Crystal, Space group, System, Method, Remark, Result, observed
C4Te6, "P21/c, no. 14", -, SCAN+rVV10, -, average volume per atom 26.9 A^3/atom, -
SnPdSe4, "C2/m, no. 12", P-1 starting geometry, PBE0, -, calculated E_gap 0.89 eV, -
Zr2Rh4FeNi, Cmmm, -, MACE-MPA-0 (machine-learned potential), -, VRH shear modulus G 77.08 GPa; E_Hill 203.2 GPa; Poisson's ratio (Voigt–Reuss–Hill average) 0.318; polycrystalline longitudinal elastic wave velocity v_l 5.485 km/s; transverse elastic wave velocity in the polycrystal 2.831 km/s; Debye temperature from elastic constants 380.2 K, -
La2SrSe2F4, "I4/mmm, no. 139", at the lattice parameters of SrLa2S2F4, SevenNet-0+D3(BJ) (machine-learned potential), -, elastic tensor component C44 43.48 GPa; Poisson's ratio (Voigt–Reuss–Hill average) 0.314; polycrystalline longitudinal elastic wave velocity v_l 4.926 km/s; transverse elastic wave velocity in the polycrystal 2.566 km/s; Debye temperature from elastic constants 326.9 K, -
ZnAu4Hf, "C2/m, no. 12", -, PBEsol, -, min. optical phonon freq. at Γ (imag. as negative) 63.22 cm-1, -
Cu2AgF4, "P-42m, no. 111", at p = 1 GPa, r2SCAN, -, total magnetic moment per atom 0.14 μB per atom, -
Ga5CoZr, "P4/mmm, no. 123", -, WC, -, average volume per atom 15.8 A^3/atom, -
KSc2NbO6, R3, -, HSE06, -, onset of the high-absorption region (α ≥ 10/μm) 5.342 eV; optical reflectance for 589 nm light 11.78 %; n(589 nm) 2.045; 589 nm extinction coefficient 0.000; n(193 nm) 2.695; 193 nm extinction coefficient 0.650, -
Pd3Ge, P63/mmc, -, PBEsol, -, "near-Fermi-level density of states (DOS, window half-width ≈ 0.2 eV) 0.343 states/eV per atom", -
Al3Pt2U, "P6/mmm, no. 191", -, LDA, not the ground state, average volume per atom 16.7 A^3/atom, -
Heusler SnCo2Ti, -, "(110) biaxial strain, ε = +3%", rSCAN, -, total magnetic moment per atom 0.50 μB per atom, unstrained SnCo2Ti (Fm-3m): saturation moment per atom = 0.5275 μB
WV2Si6, "C222, no. 21", +2% [001] uniaxial strain, MACE-MPA-0 (machine-learned potential), -, strain energy E_s 6.283 meV atom⁻¹; stress along the uniaxial loading direction (positive for tension) 7.667 GPa, -
MoV2S4Se2, "P-6m2, no. 187", -, LDA, doubtful: it includes the strain energy of another functional's geometry, formation energy per atom -1.04 eV atom⁻¹, -
C4S6, "P21/c, no. 14", -, HSE06+D3(BJ), doubtful: it includes the strain energy of another functional's geometry, formation energy per atom 0.24 eV atom⁻¹, -
RuCa2LiO6, "I4/m, no. 87", +0.8% [110] uniaxial strain, PET-OMat-S (machine-learned potential), -, average volume per atom 11.4 A^3/atom, -
V3ZrHf2N6, "P-62m, no. 189", -, LDA, -, "near-Fermi-level density of states (DOS, window half-width ≈ 0.4 eV) 0.481 states/eV per atom", -
dicobalt boride, "I4/mcm, no. 140", -0.5% [110] uniaxial strain, r2SCAN, -, total magnetic moment per atom 0.89 μB per atom, unstrained Co2B (I4/mcm): saturation moment per atom = 0.507 μB (printed per 3d atom)
NiIrMnTa, "Pmmm, no. 47", -, r2SCAN, doubtful, Debye temperature from elastic constants 364.1 K, -
UNaK2F6, "Fm-3m, no. 225", -, SevenNet-0 (machine-learned potential), without LO-TO splitting, highest-frequency Γ mode without LO–TO splitting 470 cm-1, -
FeCo, "Cmme, no. 67", -, LDA, -, total magnetic moment per atom 2.09 μB per atom, FeCo (Pm-3m): saturation moment per atom = 2.42 μB (ordered alloy)
ZrBi2CaO6, "R3, no. 146", -, HSE06, -, onset of the high-absorption region (α ≥ 10/μm) 4.444 eV; optical reflectance for 589 nm light 15.36 %; n(589 nm) 2.289; 589 nm extinction coefficient 0.000; n(193 nm) 2.576; 193 nm extinction coefficient 1.636, -
C19H14F6N2, "P-1, no. 2", -, PET-MAD-S 1.6+D3(BJ) (machine-learned potential), -, average volume per atom 10.1 A^3/atom, "volume = 10.38 Å³/atom (90 K, diffraction)"
Cu3Pt2Co, "Pmmm, no. 47", -, PBEsol+DMFT, -, calculated E_gap 0.00 eV, -
AlCuAg2, "P4/mmm, no. 123", at the lattice parameters of Ni2CuAl, PBEsol, -, Debye temperature from elastic constants 450.2 K, -
Co8WTiTa2, "P-4m2, no. 115", at p = 6 GPa, r2SCAN, -, "near-Fermi-level density of states (DOS, window half-width ≈ 0.4 eV) 1.054 states/eV per atom; spin polarization near the Fermi level -13.11 %; maximum local spin moment 1.493 μB", -
NbRb3O4, "I-42m, no. 121", -, PBEsol, -, elastic tensor component C13 27.44 GPa; elastic tensor component C33 39.50 GPa; elastic tensor component C44 11.13 GPa; Poisson's ratio (Voigt–Reuss–Hill average) 0.371; polycrystalline longitudinal elastic wave velocity v_l 3.476 km/s; transverse elastic wave velocity in the polycrystal 1.575 km/s, -
Zn3Pt2SrBa, "Cm, no. 8", -, PET-OMat-S (machine-learned potential), -, min. optical phonon freq. at Γ (imag. as negative) 50.88 cm-1, -
PdCuCo10, "Cm, no. 8", -, PBEsol, -, average volume per atom 10.8 A^3/atom, -
PdNbTaS6, "Cm, no. 8", -, r2SCAN, doubtful: it includes the strain energy of another functional's geometry, formation energy per atom -0.99 eV atom⁻¹, -
KLaTa2O6, Fm-3m, -, PBEsol, -, average volume per atom 12.9 A^3/atom, -
ScCu7O12, Im-3, -, HSE06, -, calculated E_gap 0.00 eV, -
BiCuSeTe, "R-3m, no. 166", -, PET-OMat-S+D3(BJ) (machine-learned potential), -, formation energy per atom -0.14 eV atom⁻¹, -